Simulation summary

Q: What does PBEsol give for layered perovskite Sr₂Nb₂O₇ (Cmc2₁)?
A: The mean atomic volume is 13.7 A^3/atom.
Experiment gives Sr2Nb2O7 (Cmc21) a volume of 13.58 Å³/atom (diffraction).

Task: estimate the PBEsol result for MgCd2S3 (P-3m1).
Answer: mean atomic volume 19.0 A^3/atom

Q: What does r2SCAN+SOC give for Zr2Ta2SiGe (Imma)?
A: The mean atomic volume is 18.4 A^3/atom.

Task: estimate the r2SCAN+SOC result for Mo2RuRh3Si2 (I4mm).
Answer: mean atomic volume 13.5 A^3/atom

Task: estimate the vdW-DF3-opt1 result for Au₃Ni (P6₃/mmc).
Answer: mean atomic volume 15.7 A^3/atom

Task: estimate the PET-OMat-S (machine-learned potential) result for LaLuCo2Si2 (Imma) (remark: doubtful: it relaxed to a cell whose proportions differ from the given one's by over 8%).
Answer: mean atomic volume 18.2 A^3/atom

Q: What does PBEsol give for RuCuGaAl (F-43m)?
A: The mean atomic volume is 13.1 A^3/atom.

Q: What does PET-OMat-S (machine-learned potential) give for TiSiC₂ (P3m1) (external pressure of 12 GPa)?
A: The mean atomic volume is 11.2 A^3/atom.

Task: estimate the r2SCAN+SOC result for HfV₃P₂ (I4mm) ((110) in-plane biaxial strain of -0.75%).
Answer: mean atomic volume 13.8 A^3/atom

Q: What does r2SCAN give for CuZr₂N (R-3m)?
A: The mean atomic volume is 15.3 A^3/atom.

Q: What does optB86b-vdW give for Y₃InO (Pm-3m)?
A: The mean atomic volume is 21.4 A^3/atom.

Q: What does MS-PBEl give for AlB₃N₃Sb (R3m)?
A: The mean atomic volume is 10.1 A^3/atom.

Task: estimate the PBEsol result for Ba₂Ir₂CoRhB₄ (C222).
Answer: mean atomic volume 16.6 A^3/atom

Q: What does r2SCAN+D4 give for LiBaOH (P4/nmm)?
A: The mean atomic volume is 14.5 A^3/atom.

Q: What does SG4 give for Pd₃Au₃Cu₃In₂Sn (P-1)?
A: The mean atomic volume is 15.7 A^3/atom.

Task: estimate the PET-MAD-S 1.6+D3(BJ) (machine-learned potential) result for Sr₅MgO₆ (C2/m) ((100) in-plane biaxial strain of +1%).
Answer: mean atomic volume 15.9 A^3/atom

Q: What does PBEsol give for Ti4Nb3 (R-3m)?
A: The mean atomic volume is 16.9 A^3/atom.

Task: estimate the r2SCAN result for Ti₂NbAl₃ (P-3m1).
Answer: mean atomic volume 16.3 A^3/atom

Q: What does PBEsol give for BaLaIr₂Ge₂ (P4mm)?
A: The mean atomic volume is 22.9 A^3/atom.

Task: estimate the r2SCAN result for RbMg₄P₂As (P4/mmm).
Answer: mean atomic volume 25.1 A^3/atom

Q: What does r2SCAN give for Nb₂Pd (I4/mcm) ((001) in-plane biaxial strain of -0.8%)?
A: The mean atomic volume is 17.3 A^3/atom.

Task: estimate the r2SCAN0 result for AgGaSe₂ (C2).
Answer: mean atomic volume 24.6 A^3/atom
Experiment gives AgGaSe2 (I-42d) a volume of 24.42 Å³/atom (diffraction).

Q: What does r2SCAN give for TaMoSi₂As₂ (P4mm)?
A: The mean atomic volume is 15.7 A^3/atom.

Q: What does PBEsol give for AgCd₂Ga (R3m)?
A: The mean atomic volume is 18.8 A^3/atom.